Calculated properties

Within PBEsol, YScPd2 in Immm is found to have an atomic volume of 19.1 Å^3/atom. Within MS1, La4PdPSe2 in P2/m, #10 is found to have an atomic volume of 28.3 Å^3/atom. RuNi2Cu in P4/mmm was studied in MACE-MPA-0 (machine-learned potential), where its atomic volume equals 12.0 Å^3/atom. Experimentally, NiFe (P4/mmm) has a volume of 11.49 Å³/atom (diffraction). Within SevenNet-0 (machine-learned potential), NiFe in P2/m, #10 is found to have an atomic volume of 11.2 Å^3/atom. Ti4Co3Pd in R-3m, #166 was studied in MACE-MPA-0 (machine-learned potential), where its atomic volume equals 14.0 Å^3/atom. MgY5Sc4 in P4/mmm, #123 was studied in PET-OMAD-S (machine-learned potential), where its atomic volume equals 27.0 Å^3/atom. TiIr2 in Cmmm was studied in PET-OMAD-S (machine-learned potential), where its atomic volume equals 14.3 Å^3/atom. Pd3Te2Se2 in Cm was studied in HISS, where its atomic volume equals 21.2 Å^3/atom. Within r2SCAN, LiCrSe2 in P-3m1, #164 is found to have an atomic volume of 18.5 Å^3/atom. Ti3VIn2 in Amm2 was studied in r2SCAN (remark: doubtful), where its atomic volume equals 18.1 Å^3/atom. MgCr5TeSe7 in R3m, #160 was studied in SevenNet-0 (machine-learned potential), where its atomic volume equals 22.6 Å^3/atom. In the lab, MgGeO3 (C2/c) shows a volume of 10.88 Å³/atom (293 K, diffraction). Within r2SCAN, post-perovskite MgGeO3 is found to have an atomic volume of 9.1 Å^3/atom.